Simulation summary

Within DFT-r2SCAN, GeS2 (P41212) (remark: without LO-TO splitting) is found to have a top optical phonon of 432 cm-1.

Within SevenNet-0 (machine-learned potential), Ba2PtAgN (P4/mmm) (remark: without LO-TO splitting) is found to have a top optical phonon of 1145 cm-1.

Within DFT-PBEsol, Mg3HgO4 (Pmm2, #25) (remark: without LO-TO splitting) is found to have a top optical phonon of 600 cm-1.

Within DFT-r2SCAN, LaCo3Pd2 (Cmmm, #65) (-3% uniaxial strain along [010], other dimensions held) (remark: without LO-TO splitting) is found to have a top optical phonon of 301 cm-1.

RbKCd2As2 (P-3m1, #164) was studied in DFT-PBEsol (remark: without LO-TO splitting), where its top optical phonon equals 192 cm-1.

Within DFT-PBEsol, FrCoF6 (R-3, #148) (remark: without LO-TO splitting) is found to have a top optical phonon of 655 cm-1.

Within DFT-PBEsol, InZnGa6 (P4/mmm, #123) (remark: without LO-TO splitting) is found to have a top optical phonon of 158 cm-1.

BaB2HfO6 (R-3) (-1% uniaxial strain along [11-20]) was studied in DFT-r2SCAN (remark: without LO-TO splitting), where its top optical phonon equals 1271 cm-1.

AlNbO4 (F-43m) (at 4 GPa) was studied in DFT-PBEsol (remark: without LO-TO splitting), where its top optical phonon equals 1088 cm-1.

LiZn2AlSe4 (I-42m) was studied in DFT-r2SCAN (remark: without LO-TO splitting), where its top optical phonon equals 370 cm-1.

Within DFT-PBEsol, MgTl2SeSTe2 (P1, #1) (remark: without LO-TO splitting) is found to have a top optical phonon of 315 cm-1.

Co2Fe (C2/c, #15) (-1.2% uniaxial strain along [010]) was studied in EAM (force field) (remark: without LO-TO splitting), where its top optical phonon equals 310 cm-1.

NaHgSbS4 (I-4, #82) was studied in DFT-PBEsol (remark: without LO-TO splitting), where its top optical phonon equals 366 cm-1.

Within DFT-PBEsol, ScNbO4 (P21/c, #14) (remark: without LO-TO splitting) is found to have a top optical phonon of 822 cm-1.

Within DFT-PBEsol, SrZnO2 (R-3m, #166) (at 3 GPa) (remark: without LO-TO splitting) is found to have a top optical phonon of 780 cm-1.

Within PET-OMat-S (machine-learned potential), Ba2TlTaO6 (Fm-3m, #225) (-1.6% uniaxial strain along [001]) (remark: without LO-TO splitting) is found to have a top optical phonon of 776 cm-1.

Within DFT-HSE06, AgSbS (Pmn21, #31) (on the lattice of CuSbS) (remark: without LO-TO splitting) is found to have a top optical phonon of 369 cm-1.

Within DFT-PBEsol, ScZr3N (Pm-3m, #221) (remark: without LO-TO splitting) is found to have a top optical phonon of 497 cm-1.

RbScO2 (P63/mmc, #194) was studied in rev-vdW-DF2 (remark: without LO-TO splitting), where its top optical phonon equals 581 cm-1.

InAl3P4 (Pmm2, #25) was studied in DFT-PBEsol (remark: without LO-TO splitting), where its top optical phonon equals 437 cm-1.

Hf2AlC (R3m) (on the lattice of Hf2GaC) was studied in DFT-PBEsol (remark: without LO-TO splitting), where its top optical phonon equals 621 cm-1.

YScAg2Ge2 (P3m1, #156) was studied in DFT-r2SCAN (remark: without LO-TO splitting), where its top optical phonon equals 228 cm-1.

Na2ZnSiTe4 (I-4, #82) was studied in DFT-PBEsol (remark: without LO-TO splitting), where its top optical phonon equals 354 cm-1.

InSe (C2/m, #12) was studied in vdW-DF2 (remark: without LO-TO splitting), where its top optical phonon equals 190 cm-1. In experiments on InSe (gamma (layered), R3m), the highest zone-centre phonon is 227 cm⁻¹ (Raman).

Within PET-OMAD-S (machine-learned potential), K2ZnSe2 (Ibam, #72) (on the lattice of K2ZnTe2) (remark: without LO-TO splitting) is found to have a top optical phonon of 197 cm-1.

Within DFT-r2SCAN, K3NaN4Br2 (Cm, #8) (on the lattice of K3NaN4Cl2) (remark: without LO-TO splitting) is found to have a top optical phonon of 1934 cm-1.

V2Fe (Fmmm, #69) was studied in DFT-PBEsol (remark: without LO-TO splitting), where its top optical phonon equals 282 cm-1.

ZnCd4S2Se3 (R3m, #160) (-2% biaxial strain in the (0001) plane) was studied in DFT-HSE06 (remark: without LO-TO splitting), where its top optical phonon equals 303 cm-1.

HfZrMoN2 (R3m, #160) was studied in DFT-PBEsol (remark: without LO-TO splitting), where its top optical phonon equals 560 cm-1.

Na3BiS4 (I-42m, #121) (on the lattice of Ag3BiS4) was studied in DFT-r2SCAN (remark: without LO-TO splitting), where its top optical phonon equals 364 cm-1.

Within DFT-PBEsol, HfZr2TiN4 (Cmmm, #65) (remark: without LO-TO splitting) is found to have a top optical phonon of 577 cm-1.

Within r²SCAN+D3(BJ), HfSe3 (P21/m) (+1.5% uniaxial strain along [010], other dimensions held) (remark: without LO-TO splitting) is found to have a top optical phonon of 294 cm-1. Experimentally, unstrained HfSe3 (P21/m) has a highest zone-centre phonon of 296 cm⁻¹ (298 K, Ag mode, Raman).